Calculated properties

ordered LiTa₀.₅Nb₀.₅O₃ (R3) by GLLB-SC (remark: doubtful) → electron band mass 1.56 m_e
BiSb (P63mc) by PET-OMat-S (machine-learned potential) → energy relative to the P2/m phase 130.3 meV per atom
rock-salt YS (Fm-3m) by vdW-DF2 → average volume per atom 23 Å³ per atom [experiment: volume 20.65 Å³/atom (diffraction)]
SnAl2 (Immm), at 4 GPa by PET-OMAD-S (machine-learned potential) → average volume per atom 19 Å³ per atom
Pr3Mn4PbO12 (Pm) by PBE+U → average volume per atom 12 Å³ per atom
CoNi (Imma) by BLYP (remark: doubtful: it includes the strain energy of another functional's geometry) → E − E(R3̄m ordering) -0.620 meV per atom
InMnF₃ (R3m) by PBE → maximum local spin moment 4.385 Bohr magnetons
ordered AgTa₀.₅Nb₀.₅O₃ (R3), +1.5% biaxial strain in the (0001) plane by optB86b-vdW → hole effective mass (harmonic mean over directions) 2.182 m_e
VMoN2 (R-3m) by PBE (remark: doubtful) → average volume per atom 9 Å³ per atom
MoReS₃Se (P3m1), +1.2% biaxial strain in the (0001) plane by PBE+D3(BJ) → average volume per atom 18 Å³ per atom
Pb3Hg2ZnTe6 (P3m1) by PBE → mass density 6.362 g/cm³, avg. NN distance r_NN 2.909 Å, lattice parameter a 4.605 Å, c-axis lattice parameter 26.35 Å, Pb-site bond length averaged over the 4 nearest neighbours 3.172 Å
ordered CoGe₀.₂₅Si₀.₇₅ (R3), +2% biaxial strain in the (0001) plane by GFN1-xTB (tight binding) → total energy per atom referenced to zero strain 7.170 meV per atom, average of the two in-plane principal stresses (tension taken as positive) 4.670 GPa
La₂NiAlO₆ (P4/mmm) by MACE-MPA-0 (machine-learned potential) → min. optical phonon freq. at Γ (imag. as negative) 68.23 cm^-1
ordered Sc₀.₅Ga₀.₅N (C2/m) by PBE → average volume per atom 11 Å³ per atom
CsNaGeAs₂ (Ima2) by PET-OMat-S (machine-learned potential) → average volume per atom 36 Å³ per atom
TiVO₄ (I4̄m2), +2% biaxial strain in the (110) plane by PBEsol → ε_zz (z normal to the (110) plane) -2.095 %
ZnSn3O4 (I4mm) by SevenNet-l3i5+D3(BJ) (machine-learned potential) (remark: without LO-TO splitting) → highest Γ-point phonon frequency 530 cm^-1
zinc-blende InP, +1% biaxial strain in the (001) plane by PBE → hole effective mass (harmonic mean over directions) 0.072 m_e, total energy per atom referenced to zero strain 1.364 meV per atom, average of the two in-plane principal stresses (tension taken as positive) 0.816 GPa [experiment: unstrained InP (sphalerite, F-43m): hole mass 0.4 m_e]
NiFe₂ (Fm3̄m) by PBE → E_f 0.5 eV/atom
NbMoWTiO₈ (Pm) by PBE (remark: doubtful: it includes the strain energy of another functional's geometry) → E_f -2.3 eV/atom
bct In by PBE → average volume per atom 28 Å³ per atom [experiment: volume 26.02 Å³/atom (diffraction)]
Ca₄PBiO (I4mm), on the lattice of Ca4AsBiO by r2SCAN → min. optical phonon freq. at Γ (imag. as negative) 80.53 cm^-1
MgGeN₂ (P3m1), +2% biaxial strain in the (0001) plane by PET-OMAD-S (machine-learned potential) → total energy per atom referenced to zero strain 8.581 meV per atom, average of the two in-plane principal stresses (tension taken as positive) 5.484 GPa
alpha-ZrNBr, -1.6% biaxial strain in the (001) plane by PBE+D3(BJ) → electron band mass 0.50 m_e
Al2O3 (R3m) by rigid-ion Morse (force field) → min. optical phonon freq. at Γ (imag. as negative) 200.4 cm^-1
HfS2, sheet by PBE → VBM depth below vacuum 6.4 eV
Fe₂RhCo (Cmmm), +1.5% biaxial strain in the (100) plane by PBEsol → density of electronic states g(E) within roughly 0.2 eV on either side of the Fermi level 0.914 states/eV per atom, spin polarisation near the Fermi level -62.26 %, maximum local spin moment 2.908 Bohr magnetons, total energy per atom referenced to zero strain 3.907 meV per atom, average of the two in-plane principal stresses (tension taken as positive) 3.748 GPa
cerussite (PbCO3) (Pnma), -1% biaxial strain in the (001) plane by r²SCAN+rVV10 → theoretical lowest direct bandgap 3.525 eV [experiment: unstrained PbCO3 (Pnma): band gap 4.4 eV]
In₂GaN₃ (Imm2) by PBEsol (remark: doubtful: the gap is so narrow that the bands may be crossed or inverted) → theoretical E_g 0.0 eV
Nb₄AlN₅ (R3̄m) by LDA → density of electronic states g(E) within roughly 0.2 eV on either side of the Fermi level 0.387 states/eV per atom
TiSnS₂Se₂ (C2/m), +2% uniaxial strain along [010] by vdW-DF → average volume per atom 26 Å³ per atom
ordered Mg₀.₅Cd₀.₅Se (R3m) by MACE-MPA-0 (machine-learned potential) → E_f -0.9 eV/atom